{"formula": "Ga2Al3N5", "sg": "R3m", "xc": "DFT-r2SCAN", "lattice constant a [Å]": 3.126, "unit cell dimension c [Å]": 38.30, "mass per unit volume [g/cc]": 4.463, "⟨dNN⟩ [Å]": 1.899}
{"formula": "Na3Ag2AuF6", "sg": "C2/m, #12", "case": "-0.8% equibiaxial strain in (001)", "xc": "DFT-r2SCAN", "lattice constant a [Å]": 5.572, "unit-cell edge length b [Å]": 9.631, "unit cell dimension c [Å]": 6.839, "mass per unit volume [g/cc]": 5.593, "⟨dNN⟩ [Å]": 2.089, "shortest bond length from Ag to its first coordination sphere [Å]": 2.075}
{"formula": "HfNbTi2C4", "sg": "Pmm2, #25", "xc": "DFT-r2SCAN", "lattice constant a [Å]": 3.147, "unit-cell edge length b [Å]": 4.455, "unit cell dimension c [Å]": 6.287, "mass per unit volume [g/cc]": 7.820, "⟨dNN⟩ [Å]": 2.198}
{"formula": "MnP-type PdSi", "sg": "Pnma", "case": "-3% biaxial strain in the (001) plane", "xc": "DFT-r2SCAN", "lattice constant a [Å]": 5.402, "unit-cell edge length b [Å]": 3.351, "unit cell dimension c [Å]": 6.342, "mass per unit volume [g/cc]": 7.783, "⟨dNN⟩ [Å]": 2.418, "shortest bond length from Si to its first coordination sphere [Å]": 2.418, "expt.": "PdSi (Pnma): a = 5.599, b = 3.381, c = 6.133 Å (diffraction, on the paper's own axes); unstrained PdSi (MnP type, Pnma): density = 7.693 g/cm³ (X-ray density)"}
{"formula": "MgZnSn2As4", "sg": "I-4, #82", "xc": "DFT-r2SCAN", "lattice constant a [Å]": 5.965, "unit cell dimension c [Å]": 11.90, "mass per unit volume [g/cc]": 4.917, "⟨dNN⟩ [Å]": 2.532, "shortest bond length from Zn to its first coordination sphere [Å]": 2.482, "maximum first-shell bond length around zinc [Å]": 2.482}
{"formula": "La2CuGaAl6", "sg": "P4mm, #99", "xc": "DFT-r2SCAN", "lattice constant a [Å]": 4.294, "unit cell dimension c [Å]": 10.91, "mass per unit volume [g/cc]": 4.730, "⟨dNN⟩ [Å]": 2.664}
{"formula": "CuAu-ordered InGaSb2", "xc": "DFT-r2SCAN", "lattice constant a [Å]": 4.478, "unit cell dimension c [Å]": 6.375, "mass per unit volume [g/cc]": 5.559, "⟨dNN⟩ [Å]": 2.718}
{"formula": "SiGeCl4", "sg": "Pmn2_1, #31", "case": "+2% equibiaxial strain in (100)", "xc": "HSE06+D3", "lattice constant a [Å]": 4.074, "unit-cell edge length b [Å]": 6.930, "unit cell dimension c [Å]": 13.41, "mass per unit volume [g/cc]": 2.127, "⟨dNN⟩ [Å]": 2.090, "shortest bond length from Ge to its first coordination sphere [Å]": 2.145}
{"formula": "V4ZnGeC2", "sg": "P-6m2, #187", "xc": "DFT-r2SCAN", "lattice constant a [Å]": 2.951, "unit cell dimension c [Å]": 12.53, "mass per unit volume [g/cc]": 6.428, "⟨dNN⟩ [Å]": 2.174}
{"formula": "copper germanium sulphide (Cu2GeS3)", "sg": "Imm2, #44", "case": "uniaxial strain ∥ [001]: +1.2%", "xc": "DFT-r2SCAN", "lattice constant a [Å]": 3.728, "unit-cell edge length b [Å]": 11.06, "unit cell dimension c [Å]": 5.339, "mass per unit volume [g/cc]": 4.462, "⟨dNN⟩ [Å]": 2.249, "shortest bond length from Cu to its first coordination sphere [Å]": 2.277, "expt.": "unstrained Cu2GeS3 (β, cubic, F-43m): density = 4.36 g/cm³ (experimental)"}
{"formula": "Ga2AlAs3", "sg": "F222", "xc": "DFT-r2SCAN", "lattice constant a [Å]": 2.967, "unit-cell edge length b [Å]": 7.069, "unit cell dimension c [Å]": 21.33, "mass per unit volume [g/cc]": 5.808, "⟨dNN⟩ [Å]": 2.590, "average bond length from As to its 6 closest atoms [Å]": 2.732}
{"formula": "Ti3B4", "sg": "Immm, #71", "xc": "DFT-r2SCAN", "lattice constant a [Å]": 3.032, "unit-cell edge length b [Å]": 3.258, "unit cell dimension c [Å]": 13.72, "mass per unit volume [g/cc]": 4.579, "⟨dNN⟩ [Å]": 2.018, "expt.": "a = 3.259, b = 13.73, c = 3.032 Å (powder X-ray diffraction, on the paper's own axes), density = 4.56 g/cm³ (orthorhombic, theoretical (X-ray) density)"}
{"formula": "CuNbO3", "sg": "C2/m, #12", "case": "-2% equibiaxial strain in (001)", "xc": "DFT-HSE06", "lattice constant a [Å]": 9.369, "unit-cell edge length b [Å]": 8.378, "unit cell dimension c [Å]": 6.927, "mass per unit volume [g/cc]": 4.996, "⟨dNN⟩ [Å]": 1.837, "shortest bond length from Nb to its first coordination sphere [Å]": 1.778, "expt.": "CuNbO3 (C2/m): a = 9.499, b = 8.439, c = 6.768 Å (powder X-ray diffraction, on the paper's own axes)"}
{"formula": "Mn2CoAl", "sg": "F-43m, #216", "xc": "DFT-r2SCAN", "lattice constant a [Å]": 5.906, "mass per unit volume [g/cc]": 6.311, "⟨dNN⟩ [Å]": 2.558, "shortest bond length from Co to its first coordination sphere [Å]": 2.558, "maximum first-shell bond length around cobalt [Å]": 2.558, "expt.": "a = 5.798 Å (polycrystal, powder X-ray diffraction)"}
{"formula": "In3GaP2Sb2", "sg": "Cm", "case": "at 2 GPa", "xc": "DFT-r2SCAN", "lattice constant a [Å]": 14.23, "unit-cell edge length b [Å]": 4.262, "unit cell dimension c [Å]": 7.427, "mass per unit volume [g/cc]": 5.393, "⟨dNN⟩ [Å]": 2.535, "shortest bond length from In to its first coordination sphere [Å]": 2.506}
{"formula": "MoSi", "sg": "P4/nmm, #129", "xc": "DFT-r2SCAN", "lattice constant a [Å]": 3.182, "unit cell dimension c [Å]": 5.500, "mass per unit volume [g/cc]": 7.398, "⟨dNN⟩ [Å]": 2.574}
{"formula": "Li6YLuAs4", "sg": "C2/m, #12", "case": "+1% equibiaxial strain in (100)", "xc": "DFT-HSE06", "lattice constant a [Å]": 15.28, "unit-cell edge length b [Å]": 4.239, "unit cell dimension c [Å]": 7.341, "mass per unit volume [g/cc]": 4.820, "⟨dNN⟩ [Å]": 2.622, "shortest bond length from As to its first coordination sphere [Å]": 2.529}
{"formula": "Hf2SnGeO8", "sg": "Cmmm", "xc": "DFT-r2SCAN", "lattice constant a [Å]": 6.636, "unit-cell edge length b [Å]": 6.700, "unit cell dimension c [Å]": 6.247, "mass per unit volume [g/cc]": 8.086, "⟨dNN⟩ [Å]": 1.974}
{"formula": "indium(II) sulfide (InS)", "sg": "Pnnm, #58", "case": "+1% equibiaxial strain in (001)", "xc": "DFT-r2SCAN", "lattice constant a [Å]": 4.743, "unit-cell edge length b [Å]": 10.78, "unit cell dimension c [Å]": 3.952, "mass per unit volume [g/cc]": 4.829, "⟨dNN⟩ [Å]": 2.537, "shortest bond length from S to its first coordination sphere [Å]": 2.537, "expt.": "InS (Pnnm): a = 4.443, b = 10.642, c = 3.94 Å (diffraction, on the paper's own axes); unstrained InS (orthorhombic, Pnnm): density = 5.2 g/cm³ (298 K)"}
{"formula": "Mg9InGa2", "sg": "P4/mmm, #123", "xc": "DFT-r2SCAN", "lattice constant a [Å]": 4.344, "unit cell dimension c [Å]": 13.15, "mass per unit volume [g/cc]": 3.167, "⟨dNN⟩ [Å]": 3.045}
{"formula": "CsMgAgSe2", "sg": "Cmme, #67", "xc": "DFT-r2SCAN", "lattice constant a [Å]": 6.411, "unit-cell edge length b [Å]": 14.74, "unit cell dimension c [Å]": 6.466, "mass per unit volume [g/cc]": 4.599, "⟨dNN⟩ [Å]": 2.755, "average bond length from Mg to its 4 closest atoms [Å]": 2.599}
{"formula": "K2Cd2OSe2", "sg": "C2/m, #12", "case": "+1.5% equibiaxial strain in (010)", "xc": "DFT-HSE06", "lattice constant a [Å]": 13.36, "unit-cell edge length b [Å]": 4.207, "unit cell dimension c [Å]": 7.727, "mass per unit volume [g/cc]": 4.276, "⟨dNN⟩ [Å]": 2.498, "shortest bond length from O to its first coordination sphere [Å]": 2.121}
{"formula": "Ti6C3N2", "sg": "C2/m, #12", "xc": "DFT-r2SCAN", "lattice constant a [Å]": 5.277, "unit-cell edge length b [Å]": 9.106, "unit cell dimension c [Å]": 5.238, "mass per unit volume [g/cc]": 4.921, "⟨dNN⟩ [Å]": 2.058, "angle between the a and c axes of the conventional cell [deg]": 109.6}
{"formula": "CdZnSeTe", "sg": "P3m1, #156", "case": "-3% equibiaxial strain in (0001)", "xc": "DFT-HSE06", "lattice constant a [Å]": 4.201, "unit cell dimension c [Å]": 14.57, "mass per unit volume [g/cc]": 5.731, "⟨dNN⟩ [Å]": 2.575, "shortest bond length from Se to its first coordination sphere [Å]": 2.462, "maximum first-shell bond length around selenium [Å]": 2.626}
{"formula": "As2SSe2", "sg": "R-3m, #166", "case": "-1.5% equibiaxial strain in (0001)", "xc": "r²SCAN+D3(BJ)", "lattice constant a [Å]": 3.654, "unit cell dimension c [Å]": 28.06, "mass per unit volume [g/cc]": 5.218, "⟨dNN⟩ [Å]": 2.602, "shortest bond length from Se to its first coordination sphere [Å]": 2.583, "maximum first-shell bond length around selenium [Å]": 2.583}
{"formula": "Zr3AuZn2", "sg": "P4/mmm, #123", "xc": "DFT-PBEsol", "lattice constant a [Å]": 3.235, "unit cell dimension c [Å]": 10.50, "mass per unit volume [g/cc]": 9.085, "⟨dNN⟩ [Å]": 2.865, "average bond length from Au to its 14 closest atoms [Å]": 3.115}
{"formula": "ZrTiSi4", "sg": "Amm2, #38", "xc": "DFT-r2SCAN", "lattice constant a [Å]": 3.613, "unit-cell edge length b [Å]": 3.603, "unit cell dimension c [Å]": 14.27, "mass per unit volume [g/cc]": 4.496, "⟨dNN⟩ [Å]": 2.530}
{"formula": "Zr2V3Mn", "sg": "R-3m", "xc": "DFT-r2SCAN", "lattice constant a [Å]": 5.302, "unit cell dimension c [Å]": 11.72, "mass per unit volume [g/cc]": 6.814, "⟨dNN⟩ [Å]": 2.610}
{"formula": "Sc4NiCu3", "sg": "P4/mmm", "xc": "DFT-r2SCAN", "lattice constant a [Å]": 3.215, "unit cell dimension c [Å]": 12.85, "mass per unit volume [g/cc]": 5.364, "⟨dNN⟩ [Å]": 2.775}
{"formula": "Li3MoO3F3", "sg": "R3, #146", "case": "-1% equibiaxial strain in (0001)", "xc": "DFT-r2SCAN", "lattice constant a [Å]": 4.990, "unit cell dimension c [Å]": 13.94, "mass per unit volume [g/cc]": 3.675, "⟨dNN⟩ [Å]": 1.872, "shortest bond length from F to its first coordination sphere [Å]": 1.938, "maximum first-shell bond length around fluorine [Å]": 2.129}
{"formula": "CaCuIn2", "sg": "Cmcm", "case": "at 2 GPa", "xc": "DFT-r2SCAN", "lattice constant a [Å]": 4.382, "unit-cell edge length b [Å]": 10.64, "unit cell dimension c [Å]": 7.354, "mass per unit volume [g/cc]": 6.459, "⟨dNN⟩ [Å]": 2.759, "shortest bond length from In to its first coordination sphere [Å]": 2.677, "expt.": "CaCuIn2 (Cmcm): a = 4.442, b = 10.68, c = 7.449 Å (diffraction, on the paper's own axes)"}
{"formula": "calcium metavanadate (CaV2O6)", "sg": "C2/m, #12", "xc": "DFT-r2SCAN", "lattice constant a [Å]": 10.12, "unit-cell edge length b [Å]": 3.642, "unit cell dimension c [Å]": 7.140, "mass per unit volume [g/cc]": 3.090, "⟨dNN⟩ [Å]": 1.781, "angle between the a and c axes of the conventional cell [deg]": 103.6, "expt.": "a = 10.049, b = 3.671, c = 7.033 Å (powder XRD, on the paper's own axes)"}